DFT results

Task: estimate the r2SCAN meta-GGA result for HfIrSi in Pnma.
Answer: theoretical density 14.07 g/cm3, nearest-neighbor distance averaged over all atoms 2.551 Å, a-axis length 6.482 Å, unit-cell edge length b 3.937 Å, c-axis lattice parameter 7.375 Å and mean bond length between the Hf site and its 16 nearest neighbours 3.052 Å
Experimentally, HfIrSi (Pnma) has a = 6.523, b = 3.912, c = 7.353 Å (polycrystal, powder X-ray diffraction, on the paper's own axes).

Q: What does HSE06 hybrid DFT give for Zn4SeSTe2 in Fmm2?
A: The theoretical density is 5.197 g/cm3 and the nearest-neighbor distance averaged over all atoms is 2.467 Å.

Q: What does DFT (PBEsol) give for ZrVCu2Pb4 in P4mm?
A: The theoretical density is 11.08 g/cm3, the nearest-neighbor distance averaged over all atoms is 2.846 Å, the a-axis length is 4.328 Å, the c-axis lattice parameter is 8.787 Å and the average Pb-site bond length (first coordination sphere) is 3.065 Å.

Q: What does DFT (PBEsol) give for Fe2CoPdNi4 in P4/mmm?
A: The theoretical density is 9.486 g/cm3, the nearest-neighbor distance averaged over all atoms is 2.475 Å, the a-axis length is 3.545 Å, the c-axis lattice parameter is 7.129 Å and the mean bond length between the Co site and its 12 nearest neighbours is 2.479 Å.

Q: What does HSE06 hybrid DFT give for Ga4Al3NAs6 in R3m?
A: The theoretical density is 4.650 g/cm3, the nearest-neighbor distance averaged over all atoms is 2.340 Å, the a-axis length is 3.899 Å, the c-axis lattice parameter is 66.98 Å and the mean bond length between the N site and its 4 nearest neighbours is 2.210 Å.

Task: estimate the r2SCAN meta-GGA result for NiVGe in I4/mmm.
Answer: theoretical density 7.650 g/cm3, nearest-neighbor distance averaged over all atoms 2.432 Å, a-axis length 3.534 Å, c-axis lattice parameter 12.67 Å and mean bond length between the Ni site and its 5 nearest neighbours 2.479 Å

Q: What does r2SCAN+D3(BJ) give for Zr2TiWS8 in P-3m1?
A: The theoretical density is 4.535 g/cm3, the nearest-neighbor distance averaged over all atoms is 2.489 Å, the a-axis length is 3.503 Å, the c-axis lattice parameter is 23.11 Å and the mean bond length between the W site and its 6 nearest neighbours is 2.461 Å.

Task: estimate the DFT (PBEsol) result for Mn2FeAl in Fm-3m (remark: not the ground state).
Answer: theoretical density 6.597 g/cm3, nearest-neighbor distance averaged over all atoms 2.507 Å, a-axis length 5.789 Å and mean bond length between the Mn site and its 8 nearest neighbours 2.507 Å

Q: What does HSE06+D3 give for SnF4 in I-43m?
A: The theoretical density is 4.626 g/cm3.
Experimentally, SnF4 (tetragonal, I4/mmm) has a density of 4.78 g/cm³.

Q: What does r2SCAN+rVV10 give for NbWMoTe6 in Cm?
A: The theoretical density is 8.109 g/cm3, the nearest-neighbor distance averaged over all atoms is 2.732 Å, the a-axis length is 13.90 Å, the unit-cell edge length b is 3.613 Å, the c-axis lattice parameter is 10.83 Å and the angle β between the conventional lattice vectors a and c is 121.0 °.

Q: What does r2SCAN meta-GGA give for Zr2Pt3 in Cmcm?
A: The theoretical density is 14.17 g/cm3, the nearest-neighbor distance averaged over all atoms is 2.774 Å, the a-axis length is 14.74 Å, the unit-cell edge length b is 4.971 Å, the c-axis lattice parameter is 4.911 Å and the mean bond length between the Zr site and its 12 nearest neighbours is 2.991 Å.

Task: estimate the r2SCAN meta-GGA result for TiNbCo4 in R3m (remark: doubtful).
Answer: theoretical density 8.225 g/cm3, nearest-neighbor distance averaged over all atoms 2.497 Å, a-axis length 9.504 Å and c-axis lattice parameter 11.66 Å